DFT results

We ran DFT-PBEsol on a substitutional Ge impurity at the Ta site (GeTa) (next to 3 N and 3 O) in gamma-TaNO (1 in 12) (remark: doubtful: it relaxed to a cell whose proportions differ from the given one's by over 8%) and found that its theoretical widest gap near the Fermi level is 1.940 eV and its theoretical gap between filled and empty levels is 0.140 eV. When undoped TaNO (C2/m) is measured, the optical gap is 2.15 eV (roughly, at an unstated temperature).
We ran DFT-HSE06 on a (001)-oriented film of RbTiSe2 (about 8 Å thick (on the ordered crystal's own axes), with Te for the outermost Se) and found that its electron affinity is 3.96 eV.
When a neutral Se vacancy (VSe) in Pt2SSe (P-4m2, #115) (32-atom cell, from the pure elements) is calculated with rev-vdW-DF2, the formation energy is 3.31 eV.
We ran DFT-r2SCAN on the (100) surface of NiHfAs2 (P4/nmm) (3.8 Å film) and found that its density of states within about 0.2 eV of the Fermi level is 0.663 states/eV per atom.